DFT results

1. rhombohedral Na2CsSb in #166: PBEsol calculated VBM–CBM gap 0.38 eV
2. triclinic CH7Ga3O in #2: r²SCAN0 calculated VBM–CBM gap 4.57 eV
3. orthorhombic In2La2ZnMg in #67: HSE06 calculated VBM–CBM gap 0.00 eV
4. hexagonal BiIn in #194: r2SCAN calculated VBM–CBM gap 0.00 eV
5. orthorhombic RuF2Cl2 in #65, constrained to the RuF2Br2 lattice: LDA calculated VBM–CBM gap 0.00 eV
6. trigonal ZnBe2BaB2O6F2 in #147, P = 8 GPa: PBE0 calculated VBM–CBM gap 8.49 eV
7. NiAu2InBi in P3m1, on the lattice of PdAu2InBi: r2SCAN calculated VBM–CBM gap 0.00 eV
8. triclinic Ag2K2Rb2AsP in #1: HSE06 calculated VBM–CBM gap 1.88 eV
9. rhombohedral CsIO3 in #160, -2.4% (0001) biaxial strain, out-of-plane dimension fixed: r2SCAN (remark: doubtful: two programs disagree under PBEsol) calculated VBM–CBM gap 3.20 eV [observed: unstrained CsIO3 (R3m): band gap 4.2 eV (powder)]
10. Hf3ScSb2 in P-4m2: HSE06 calculated VBM–CBM gap 0.00 eV
11. monoclinic C2H2N6O4 in #14, P = 6 GPa: rVV10 calculated VBM–CBM gap 2.64 eV
12. CuS in P3m1: WC calculated VBM–CBM gap 0.00 eV